{"formula": "tetragonal Cl6K2PbSn", "sg": "P4/mmm", "xc": "DFT (PBE)", "hole mass (harmonic mean over directions) [m_e]": 0.143}
{"formula": "Cd2SeSO8", "sg": "Amm2", "case": "on the lattice of Cu2SeSO8", "xc": "DFT (PBEsol)", "mean distance to the nearest neighbour [Å]": 1.663, "mean distance from the Cd site to its 6 nearest neighbours [Å]": 2.192}
{"formula": "hexagonal BrCu2N2Nb", "sg": "P-6m2", "case": "+3% biaxial strain in the (10-10) plane", "xc": "DFT-LDA", "lattice constant c [Å]": 9.411, "density [g/cm³]": 6.981, "mean distance to the nearest neighbour [Å]": 2.111, "shortest distance from Br to its first shell of neighbours [Å]": 2.463, "longest distance from Br to its first shell of neighbours [Å]": 2.463, "strain normal to the (10-10) plane [%]": -1.988}
{"formula": "CoAgCu", "sg": "P3m1", "xc": "AM05", "net magnetic moment [μB/atom]": 0.00}
{"formula": "hcp elemental iron", "sg": "P63/mmc", "case": "-1.5% uniaxial strain along [11-20]", "xc": "PW91", "remark": "doubtful", "volume [Å³/atom]": 10.2, "experiment": "unstrained Fe (Im-3m): volume = 11.64 Å³/atom (10 K, diffraction)"}
{"formula": "tetragonal BrClF2Pb2", "sg": "P4mm", "case": "+3% uniaxial strain along [100], other dimensions held", "xc": "DFT (PBE)", "mean distance to the nearest neighbour [Å]": 2.775, "shortest distance from Pb to its first shell of neighbours [Å]": 2.528, "longest distance from Pb to its first shell of neighbours [Å]": 2.646}
{"formula": "Ni2AuSn", "sg": "Fm-3m", "xc": "PET-OMat-S (machine-learned potential)", "formation energy [eV/atom]": -0.12}
{"formula": "cubic AuGeSc", "sg": "F-43m", "xc": "hybrid DFT (HSE06)", "computed band gap [eV]": 0.47}
{"formula": "orthorhombic AsNb2P", "sg": "Imm2", "xc": "SevenNet-0 (machine-learned potential)", "bulk modulus [GPa]": 157}
{"formula": "hexagonal CuMgO2", "sg": "P-6m2", "xc": "MACE-MPA-0 (machine-learned potential)", "remark": "without LO-TO splitting", "highest zone-center phonon frequency [cm-1]": 496}
{"formula": "orthorhombic FeNiPdPt", "sg": "Pmmm", "xc": "PW91", "net magnetic moment [μB/atom]": 1.19}
{"formula": "TaNbP2", "sg": "P-6", "xc": "PET-MAD-S 1.6 (machine-learned potential)", "volume [Å³/atom]": 18.0}
{"formula": "orthorhombic Au2In", "sg": "Amm2", "case": "-1.5% biaxial strain in the (001) plane", "xc": "PET-MAD-S 1.6 (machine-learned potential)", "energy relative to the unstrained cell [meV/atom]": 2.040, "mean in-plane stress, positive in tension [GPa]": -1.065}
{"formula": "rhombohedral Li2NbO6Ta", "sg": "R3", "case": "+4.5% biaxial strain in the (0001) plane", "xc": "PET-OMAD-S (machine-learned potential)", "volume [Å³/atom]": 11.9}
{"formula": "monoclinic Ag2CuSn", "sg": "P21/m", "case": "+2.4% biaxial strain in the (001) plane, other dimensions held", "xc": "DFT (PBE)", "remark": "doubtful: the k-mesh, or the interpolation on it, may be too coarse", "density of states within about 0.2 eV of the Fermi level [states/eV per atom]": 0.276}
{"formula": "monoclinic Na2PbO2 (sodium plumbite)", "sg": "C2/c", "xc": "SevenNet-l3i5 (machine-learned potential)", "formation energy [eV/atom]": -1.19}